- K4Ge(P2S6)2 (C2/c): B3LYP (remark: it relaxed far from the starting structure) computed lowest direct bandgap 3.76 eV
- Sr(OH)2 (Pnma): vdW-DF3-opt2 computed lowest direct bandgap 4.25 eV
- SrMgSnSe4 (Fdd2): SCAN computed lowest direct bandgap 2.32 eV
- antifluorite K2Te, cell and ions relaxed in r2SCAN+rVV10: LC-ωPBE computed lowest direct bandgap 7.50 eV
- RbFeMo2O8 (P-3m1): optB86b-vdW computed lowest direct bandgap 1.14 eV
- zinc-blende CdTe (F-43m), cell and ions relaxed in r2SCAN+rVV10: G₀W₀@HSE06 computed lowest direct bandgap 1.97 eV [experimental value: band gap = 1.5 eV (bulk)]
- NaGe3P3 (Pmc2_1), geometry: r2SCAN: an optimally tuned hybrid with spin-orbit coupling computed lowest direct bandgap 2.21 eV
- ZnWO4 (P2/c), geometry: r2SCAN: HSE06 with spin-orbit coupling computed lowest direct bandgap 4.44 eV
- stibnite Sb2S3, cell and ions relaxed in r2SCAN+rVV10: r²SCANh computed lowest direct bandgap 2.04 eV [experimental value: smallest direct gap = 1.72 eV (single crystal, optical absorption)]
- hexagonal GaS: PBEsol computed lowest direct bandgap 1.90 eV [experimental value: smallest direct gap = 3.05 eV (hexagonal)]
- orthorhombic CaSiN2, geometry: r2SCAN: G₀W₀@r²SCAN computed lowest direct bandgap 5.37 eV [experimental value: optical gap = 4.16 eV (orthorhombic, powder, diffuse reflection spectrum)]
- K3Cu3Th2S7 (Cmcm): r²SCAN0 computed lowest direct bandgap 3.30 eV [experimental value: optical gap = 2.49 eV (at an unstated temperature, by optical spectroscopy)]